HSE06 predicts that SrCdOTe (space group P63mc) has a calculated band gap of 2.03 eV. SOGGA11 predicts that Pb2Sr6SO (space group Fm-3m) has a calculated band gap of 0.49 eV. ωB97X gives CaKCsH4 (space group I4mm) a calculated band gap of 9.05 eV. r2SCAN predicts that WSe3 (tungsten triselenide) (space group Im-3) has a calculated band gap of 0.00 eV. SOGGA gives Ti2MgCaO6 (space group R3) a calculated band gap of 3.54 eV. optB88-vdW gives CuTi2Ge (space group P4/mmm) ((001) biaxial strain, ε = -0.5%) a calculated band gap of 0.00 eV. r2SCAN predicts that Sn4HfSe10 (space group P-3m1) has a calculated band gap of 0.87 eV. HSE06 gives roquesite (copper indium sulfide) ((001) biaxial strain, ε = +2%) a calculated band gap of 1.21 eV. In the lab, unstrained CuInS2 (I-42d) shows a band gap of 1.57 eV. HSE06 predicts that ZrGa7 (space group Fm-3m) has a calculated band gap of 0.00 eV. r2SCAN predicts that SnZn2SiSb2P2 (space group P1) has a calculated band gap of 0.80 eV. HSE06 gives AgInSe2 (silver indium selenide) (space group Pmn21) a calculated band gap of 0.00 eV. Experimentally, AgInSe2 (chalcopyrite, I-42d) has a band gap of 1.22 eV (13 K, optical absorption). HSE06 predicts that ZnNi4La2Ge3 (space group P-4m2) (cell parameters taken from La2Rh4ZnGe3) has a calculated band gap of 0.00 eV. HSE06 predicts that HfZnMgO4 (space group Imma) has a calculated band gap of 5.07 eV. MGGAC predicts that SiP (space group P-3m1) (-2% biaxial strain in the (0001) plane) has a calculated band gap of 1.11 eV. Experiment gives unstrained SiP (Cmc21) a band gap of 1.71 eV. HSE06 gives PbGe2Si7 (space group R3m) a calculated band gap of 0.00 eV. LAK gives SnRuLu (space group P4/nmm) a calculated band gap of 0.00 eV. DD-r2SCANH gives chalcopyrite zinc silicon nitride ((001) biaxial strain, ε = -1%) a calculated band gap of 5.32 eV. LDA gives As4Se3Te3 (space group Cm) ((100) biaxial strain, ε = -2%) a calculated band gap of 0.41 eV. Experimentally, unstrained As2Se1.5Te1.5 (alloy, amorphous) has an optical gap of 0.94 eV (optical absorption edge). r2SCAN predicts that GaInPSb (space group Pmn21) (cell parameters taken from InGaAsSb) has a calculated band gap of 0.00 eV. HSE06 predicts that Zn3Cd2O5 (space group R3m) has a calculated band gap of 1.49 eV. As measured, Cd0.4Zn0.6O (alloy, wurtzite, P63mc) has an optical gap of 2.95 eV (direct, electrodeposited polycrystalline film, optical transmission). HSE06 predicts that SrBaRbO6I (space group R3) (cell parameters taken from CsBaSrO6I) has a calculated band gap of 3.99 eV. DD-RSH-CAM gives Cd2MgF6 (space group P-31m) (cell parameters taken from MgZn2F6) a calculated band gap of 10.07 eV. LDA (VWN) predicts that Mg2Ti3 (space group R-3m) has a calculated band gap of 0.00 eV. HSE06 gives BaPO3 (space group R3m) (remark: doubtful: two programs disagree under PBEsol) a calculated band gap of 2.20 eV.